## LuNi4Sn (space group Cmmm)
DFT (PBEsol) results
crystal density: 10.12 g/cm^3
mean nearest-neighbour distance: 2.498 Å
length of lattice vector a: 4.923 Å
b: 8.697 Å
lattice parameter c: 4.052 Å
⟨d_NN⟩ (Lu site, 18-fold coordination): 3.096 Å

## BaB2PbO6 (space group R-3), +3% biaxial strain in the (10-10) plane, other dimensions held
v2-sregTM results
calculated minimum direct band gap: 2.401 eV

## Au3Cu (space group No. 139), (100) biaxial strain, ε = +2.4%
r²SCAN+D4 results
cell volume per atom: 16.0 Å³/atom
experiment: unstrained Au3Cu (Pm-3m): volume 15.76 Å³/atom (diffraction)

## Pb6HgSTe6 (space group No. 160)
DFT (PBEsol) results
cell volume per atom: 31.3 Å³/atom

## WRh3 (space group No. 194)
r2SCAN meta-GGA results
remark: without LO-TO splitting
top zone-centre optical mode: 251 cm^-1

## Ca4Se2BrCl3 (space group No. 8)
DFT (PBEsol) results
lowest Γ-point phonon frequency excluding acoustic modes (imaginary reported as negative): 70.20 cm^-1
one-third of the trace of the high-frequency dielectric tensor: 3.689
directionally averaged long-wavelength refractive index: 1.921

## BaSrCl4 (space group R-3m)
DFT-LDA results
remark: doubtful: it includes the strain energy of another functional's geometry
formation enthalpy: -2.74 eV atom⁻¹

## MgSbS2Br (space group No. 12)
r2SCAN meta-GGA results
lowest Γ-point phonon frequency excluding acoustic modes (imaginary reported as negative): 44.34 cm^-1

## Ta5Mo (space group Cmmm)
LAK results
DOS within ~0.2 eV of E_F: 1.011 states/eV per atom

## Fe2CoPt2Ni (space group No. 99)
HSE06 hybrid DFT results
remark: doubtful: the cell isn't fully relaxed
cell volume per atom: 13.4 Å³/atom

## Mn2NiPt9 (space group P-3m1), +2.4% biaxial strain in the (0001) plane, other dimensions held
v2-sregTM results
magnetization M: 0.84 μB/atom

## GaAl3N4 (space group P-43m), at 10 GPa
r2SCAN meta-GGA results
length of lattice vector a: 4.337 Å
crystal density: 4.207 g/cm^3
mean nearest-neighbour distance: 1.871 Å
minimum first-shell distance around N: 1.863 Å
longest N–X distance (X = first-shell neighbor): 1.923 Å
volumetric strain: -4.295 %

## Sc5Y3N8 (space group P4mm)
DFT (PBEsol) results
cell volume per atom: 12.4 Å³/atom

## SiP (space group R-3m)
r²SCAN+D3(BJ) results
length of lattice vector a: 3.516 Å
lattice parameter c: 22.61 Å
crystal density: 2.430 g/cm^3
mean nearest-neighbour distance: 2.255 Å
minimum distance from Si to any other atom: 2.255 Å
experiment: SiP (Cmc21): density 2.4 g/cm³ (powder)

## Ta4C3O (space group Pm-3m)
TM results
DOS within ~0.4 eV of E_F: 0.386 states/eV per atom

## Ti2N (space group P-3m1), +1.2% shear strain between [11-20] and [1-100]
MS-B86bl results
DOS within ~0.2 eV of E_F: 0.958 states/eV per atom
mean carrier speed at the Fermi energy: 2.332 10⁵ m/s
energy relative to the unstrained structure: 0.817 meV atom⁻¹
shear stress: 1.779 GPa